Simulation summary

Formula; Symmetry; System; Theory; Remark; Result; measured
hexagonal NbNiSn; P63/mmc; -; r²SCAN; -; E_form -0.17 eV atom⁻¹; -
Cs3RbAu4; Pm-3m; -; PBEsol+D3; -; mean atomic volume 38.3 Å^3/atom; -
tetragonal Y3Co2Ga; P4/mmm; (001) biaxial strain, ε = -2.25%; LDA (VWN); -; magnetization M 0.14 μ_B/atom; -
Hf3ZrS2; P-3m1; -; GGA-PBEsol; -; "D(E) averaged from about 0.4 eV below to about 0.4 eV above E_F 0.390 states/eV per atom; modulus of rigidity (Hill average) 56.68 GPa; isotropic Young's modulus in the Voigt–Reuss–Hill (VRH) scheme 149.9 GPa; second-order elastic constant C11 206.5 GPa; second-order elastic constant C12 88.79 GPa; second-order elastic constant C13 116.8 GPa"; -
anti-ReO3-type trisodium nitride; -; -; r²SCAN; without LO-TO splitting; ω_max(Γ) 387 cm-1; -
orthorhombic YRh2B2C; Fmmm; -; HSE; -; D(E) averaged from about 0.4 eV below to about 0.4 eV above E_F 0.227 states/eV per atom; -
hexagonal lanthanum indium oxide; P63/mmc; under 8 GPa pressure; r²SCAN; -; mean atomic volume 14.9 Å^3/atom; LaInO3 (Pnma) at ambient pressure: volume = 13.97 Å³/atom (295 K, diffraction)
brownmillerite-type Sr2In2O5; -; (100) biaxial strain, ε = -1.2%; mBJ; -; calculated bandgap energy 2.64 eV; -
trigonal SrPtWO6; P312; -; HSE; -; E_form -1.86 eV atom⁻¹; -
MoN; P63/mmc; +2.4% biaxial strain in the (10-10) plane; rev-vdW-DF2; -; D(E) averaged from about 0.2 eV below to about 0.2 eV above E_F 0.415 states/eV per atom; -
orthorhombic Sr2SnTe3Se; Ama2; -; r²SCAN; doubtful; harmonic average of the effective mass of holes over crystal directions 1.033 m_0; -
tetragonal Rb2ZnO2; I4/mmm; -; GGA-PBEsol; -; E_form -1.30 eV atom⁻¹; -
trigonal SrTiP2O8; P-3; -; BLYP; doubtful; electron band mass 1.90 m_0; -
tetragonal BiSeO; I4/mmm; -; r2SCAN0; -; calculated bandgap energy 1.91 eV; -
tetragonal TaPd4; I4/m; -; TASK; -; D(E) averaged from about 0.2 eV below to about 0.2 eV above E_F 0.693 states/eV per atom; -
Cu2ZnSnSe3Te; Cm; +2.4% biaxial strain in the (001) plane, other dimensions held; GGA-PBEsol; -; "D(E) averaged from about 0.2 eV below to about 0.2 eV above E_F 0.107 states/eV per atom; E_strain 10.87 meV atom⁻¹; average of the two in-plane principal stresses (tension taken as positive) 2.862 GPa"; -
tetragonal Hf2As3S; P4mm; -; GGA-PBEsol; -; "second-order elastic constant C33 250.0 GPa; second-order elastic constant C44 58.86 GPa; direction-averaged ω_p 5.067 eV; Drude ħω_p (ab-plane component) 6.141 eV; c-axis unscreened plasma energy 1.262 eV; product of resistivity and electron mean free path, averaged over directions 19.59 10⁻¹⁶ Ω m²"; -
Hf2TiS5Se; Cm; +4.5% uniaxial strain along [100]; HSE06+D3(BJ); -; "calculated minimum direct band gap 1.147 eV; E_strain 4.797 meV atom⁻¹; uniaxial stress σ (positive in tension) 1.487 GPa"; -
rhombohedral Hf2TaCN; R3m; -; vdW-DF-cx; -; calculated bandgap energy 0.00 eV; -
tetragonal calcium selenate; I-4; -; r²SCAN; -; electron band mass 0.81 m_0; -
Ta2NbVS8; Pmm2; -; rVV10; -; "D(E) averaged from about 0.4 eV below to about 0.4 eV above E_F 0.538 states/eV per atom; modulus of rigidity (Hill average) 24.99 GPa; isotropic Young's modulus in the Voigt–Reuss–Hill (VRH) scheme 64.58 GPa; maximum spin magnetic moment on a single atom 1.113 Bohr magnetons; ν_H 0.292"; -
Zr3Ag2AuAl3; P-62m; -; rMS-RPBEl; -; D(E) averaged from about 0.2 eV below to about 0.2 eV above E_F 0.565 states/eV per atom; -
NiRhSi4; P4/mmm; -; LDA; -; alloy formation enthalpy from the Fm-3m parent compounds NiSi2 and RhSi2 -25.11 meV atom⁻¹; -
trigonal SiSn; P3m1; -; LDA; without LO-TO splitting; ω_max(Γ) 351 cm-1; -
tetragonal YNiAl5; P4/mmm; -; PBEsol+DMFT; -; calculated bandgap energy 0.00 eV; -
orthorhombic HfGe2TiO8; Cmm2; -; PBE0; -; calculated minimum direct band gap 4.323 eV; -
AuAgCl6; R-3; -; r2SCAN+rVV10; doubtful: it includes the strain energy of another functional's geometry; E_form -0.36 eV atom⁻¹; -
trigonal Hf2Ti4CN5; P3m1; -; HSE; -; D(E) averaged from about 0.4 eV below to about 0.4 eV above E_F 0.291 states/eV per atom; -
Sc3AlN4; Pm-3m; +4.5% biaxial strain in the (001) plane; rSCAN; -; "E_strain 51.81 meV atom⁻¹; average of the two in-plane principal stresses (tension taken as positive) 15.87 GPa"; -
CsGaAsH; P3m1; -; PET-OMat-S (machine-learned potential); without LO-TO splitting; ω_max(Γ) 1533 cm-1; -
tetragonal Zn4Si; I4/m; -; BLYP; -; D(E) averaged from about 0.2 eV below to about 0.2 eV above E_F 0.352 states/eV per atom; -
orthorhombic Y2Sc2GaN5; Immm; using the Y2Sc2InN5 cell parameters; HSE; -; calculated minimum direct band gap 1.862 eV; -